Calculated properties

Q: What does PBEsol give for Sn$_{6}$Ru$_{4}$Gd [#121]?
A: The lattice constant a is 6.830 Å, the lattice constant c is 9.765 Å, the density is 9.287 g/cm³, the mean distance to the nearest neighbour is 2.644 Å and the shortest distance between two atoms is 2.570 Å.
Experimentally, it has a = 6.852 Å (X-ray diffraction).

Task: estimate the TM result for CuSnO3 [Pmma].
Answer: density of states within about 0.4 eV of the Fermi level 0.332 states/eV per atom, spin polarisation near the Fermi level -84.23 % and largest spin moment on one atom 0.632 μB

Task: estimate the PBEsol result for SnCo$_{2}$Y$_{2}$ [#10].
Answer: net magnetic moment 0.25 μB/atom

Q: What does HSE06 give for LaIrPdGa2 [P4/nmm]?
A: The density of states within about 0.2 eV of the Fermi level is 0.699 states/eV per atom.

Q: What does PET-OMat-S (machine-learned potential) give for gallium at the zinc position ($\mathrm{Ga_{Zn}}$) in AlZnCu$_{4}$ [#12] (1/6 substitution)?
A: The substitution energy is -0.02 eV.

Task: estimate the PBEsol result for a neutral missing vanadium atom ($\mathrm{Va_{V}}$) in WVNb$_{2}$C$_{3}$ [#160] (28-atom host supercell, chemical potentials taken from the elemental phases).
Answer: formation energy 4.02 eV

Q: What does r2SCAN+SOC give for SnPdPt$_{6}$ [#123]?
A: The density of states within about 0.4 eV of the Fermi level is 0.924 states/eV per atom.

Q: What does optB88-vdW give for Ga$_{2}$NiLu [#63]?
A: The density of states within about 0.4 eV of the Fermi level is 0.402 states/eV per atom.